Computed values

Q: What does SevenNet-0 (machine-learned potential) give for RuFeAl2 (space group P4/mmm) (remark: without LO-TO splitting)?
A: The highest phonon wavenumber at q = 0 (without LO–TO splitting) is 328 cm⁻¹.

Task: estimate the MACE-MPA-0 (machine-learned potential) result for ZrSi (zirconium monosilicide) (space group Cmmm) (remark: without LO-TO splitting).
Answer: highest phonon wavenumber at q = 0 (without LO–TO splitting) 310 cm⁻¹

Q: What does PBEsol give for Sn2N2S (space group P6_3/mmc) (remark: without LO-TO splitting)?
A: The highest phonon wavenumber at q = 0 (without LO–TO splitting) is 571 cm⁻¹.

Q: What does SevenNet-0 (machine-learned potential) give for WNb2 (space group Fmmm) (remark: without LO-TO splitting)?
A: The highest phonon wavenumber at q = 0 (without LO–TO splitting) is 203 cm⁻¹.

Q: What does SevenNet-l3i5 (machine-learned potential) give for HfGeO4 (hafnium germanate) (space group Pc) (remark: without LO-TO splitting)?
A: The highest phonon wavenumber at q = 0 (without LO–TO splitting) is 757 cm⁻¹.

Q: What does Stillinger-Weber (force field) give for Zn2SeTe (space group P3m1) (remark: without LO-TO splitting)?
A: The highest phonon wavenumber at q = 0 (without LO–TO splitting) is 314 cm⁻¹.

Q: What does r²SCAN give for wurtzite indium(III) antimonide (space group P6_3mc) (under uniaxial strain of +1.5% in the [1-100] direction, other dimensions fixed) (remark: without LO-TO splitting)?
A: The highest phonon wavenumber at q = 0 (without LO–TO splitting) is 172 cm⁻¹.
Experiment gives unstrained InSb (zinc blende, F-43m) a highest zone-centre phonon of 180 cm⁻¹ (Raman spectroscopy).

Q: What does r2SCAN+D3(BJ)-ATM give for NbWS4 (space group P-6m2) (remark: without LO-TO splitting)?
A: The highest phonon wavenumber at q = 0 (without LO–TO splitting) is 421 cm⁻¹.

Q: What does MACE-MPA-0 (machine-learned potential) give for a two-dimensional crystal of VS2 (vanadium disulfide) (constrained to the WS2 lattice) (remark: without LO-TO splitting)?
A: The highest phonon wavenumber at q = 0 (without LO–TO splitting) is 372 cm⁻¹.

Q: What does PBEsol give for rock-salt lanthanum arsenide (+1.5% strain applied along the [110] axis) (remark: without LO-TO splitting)?
A: The highest phonon wavenumber at q = 0 (without LO–TO splitting) is 133 cm⁻¹.

Q: What does WC give for InGaSb2 (space group P3m1) (biaxially strained by +2% in the (0001) plane) (remark: without LO-TO splitting)?
A: The highest phonon wavenumber at q = 0 (without LO–TO splitting) is 198 cm⁻¹.

Q: What does r²SCAN give for a two-dimensional crystal of GeBiSbTe4 (remark: without LO-TO splitting)?
A: The highest phonon wavenumber at q = 0 (without LO–TO splitting) is 172 cm⁻¹.

Q: What does r2SCAN+D3(BJ)-ATM give for β-indium monoselenide (-4.5% biaxial (0001) strain at constant perpendicular cell length) (remark: without LO-TO splitting)?
A: The highest phonon wavenumber at q = 0 (without LO–TO splitting) is 248 cm⁻¹.
Measurements on unstrained InSe (P63/mmc) find a highest zone-centre phonon of 227 cm⁻¹ (micro-Raman at room temperature).

Q: What does MACE-MPA-0 (machine-learned potential) give for Ca4SbBiO (space group I4mm) (remark: without LO-TO splitting)?
A: The highest phonon wavenumber at q = 0 (without LO–TO splitting) is 291 cm⁻¹.

Task: estimate the PET-MAD-S 1.6+D3(BJ) (machine-learned potential) result for Al4Se3S (space group P3m1) (remark: without LO-TO splitting).
Answer: highest phonon wavenumber at q = 0 (without LO–TO splitting) 454 cm⁻¹

Task: estimate the PBE+rVV10L result for Cs2PdC2 (space group P-3m1) (under an applied pressure of 2 GPa) (remark: without LO-TO splitting).
Answer: highest phonon wavenumber at q = 0 (without LO–TO splitting) 1845 cm⁻¹
Measurements on Cs2PdC2 (P-3m1) at ambient pressure find a highest zone-centre phonon of 1841 cm⁻¹ (powder, Raman).